| compound | symmetry | system | theory | average volume per atom [Å3/atom] | expt. |
|---|---|---|---|---|---|
| HfMn2Ga5 | I4/mmm | no spin | GGA-PBEsol | 14.5 | - |
| Nb3Si2 | P4/mbm, No. 127 | at 10 GPa | GGA-PBEsol | 14.9 | - |
| Hf3TiS5Se3 | P3m1, No. 156 | - | r²SCAN+D3(BJ) | 22.5 | - |
| IrMn | P4/mmm | - | BEEF-vdW | 13.4 | volume = 13.53 Å³/atom (diffraction) |
| ZrAs2O6F2 | P-3m1, No. 164 | [0001] axis strained uniaxially by +1.2% | HSE06+D3 | 15.7 | - |
| BaAgBi | P63/mmc, No. 194 | biaxial ε∥ = +1.5%, (11-20) plane | GGA-PBEsol | 32.6 | unstrained BaAgBi (P63/mmc): volume = 32.39 Å³/atom (diffraction) |
| Sb4SiSe8 | F-43m | - | GGA-PBEsol | 28.4 | - |
| FeCl2F6 | R-3 | at 1.5 GPa | r²SCAN+D3(BJ) | 13.9 | - |
| WTi2Mo2C5 | R3m, No. 160 | biaxial ε∥ = -1.2%, (0001) plane | GGA-PBEsol | 9.9 | - |
| HfZrNi8As4 | Cmmm, No. 65 | - | MACE-MPA-0 (machine-learned potential) | 13.5 | - |
| cubic CsPbBr3 | Pm-3m | -3% uniaxial strain along [001] | r²SCAN | 40.8 | unstrained CsPbBr3 (Pm-3m): volume = 40.45 Å³/atom (diffraction) |
| In5AlP4Sb2 | Cm, No. 8 | [010] axis strained uniaxially by -1% | r²SCAN | 27.6 | - |
| CdSnCu2O4 | Pmm2, No. 25 | - | MACE-MPA-0 (machine-learned potential) | 15.9 | - |
| Fe3Al2Ga | P-3m1, No. 164 | - | PET-OMat-S (machine-learned potential) | 12.0 | - |
| SrMgSn2O6 | R3, No. 146 | - | HSE | 12.7 | - |
| In3B3As4Sb2 | P3m1, No. 156 | - | AM05 | 22.1 | - |
| PdAl2F5 | P4/mmm, No. 123 | - | GGA-PBEsol | 16.9 | - |
| high-temperature hexagonal barium aluminate | - | [0001] axis strained uniaxially by +1.2% | PET-MAD-S 1.6 (machine-learned potential) | 15.0 | unstrained BaAl2O4 (P6322): volume = 14.88 Å³/atom (diffraction) |
| Rb2LaBiS4 | P2/m, No. 10 | at 1 GPa | HSE | 29.0 | - |
| SnSbSe2 | P21/m | -1% biaxial strain in the (001) plane | GGA-PBEsol | 26.1 | - |
| KNaCu2S2 | Cm, No. 8 | - | PET-OMat-S (machine-learned potential) | 20.3 | - |
| fluorite-type PtSn2 | Fm-3m | -0.75% biaxial strain in the (111) plane | r²SCAN+SOC | 22.5 | unstrained PtSn2 (Fm-3m): volume = 22.19 Å³/atom (diffraction) |
| SnGe3Si6 | Imm2, No. 44 | - | PET-MAD-S 1.6 (machine-learned potential) | 22.2 | - |
| GdSH | P4/nmm | - | r²SCAN | 15.9 | - |
| hexagonal-diamond germanium | P63/mmc, No. 194 | biaxial ε∥ = +1.5%, (11-20) plane | DFT-LDA | 22.8 | unstrained Ge (Fd-3m): volume = 22.64 Å³/atom (298 K, diffraction) |
| Cs4Au2PBi | Amm2 | - | DFT-LDA | 35.4 | - |
| Ta4Nb3W | P4/mmm, No. 123 | [100] axis strained uniaxially by +0.8% | GGA-PBEsol | 17.3 | - |
| LuAsO3 | R3m, No. 160 | - | r²SCAN+D3(BJ) | 16.3 | - |
| ZrNiAgSi2 | I-4m2 | - | r²SCAN | 15.2 | - |
| RbTiPO5 | Pna21 | at 5 GPa | PET-MAD-S 1.6+D3(BJ) (machine-learned potential) | 13.1 | RbTiPO5 (Pna21) at ambient pressure: volume = 14.00 Å³/atom (diffraction) |
| Mg2CdZn2Se5 | I-4m2 | - | GGA-PBEsol | 25.0 | - |
| Al3BNAs3 | Cm, No. 8 | - | r²SCAN | 17.3 | - |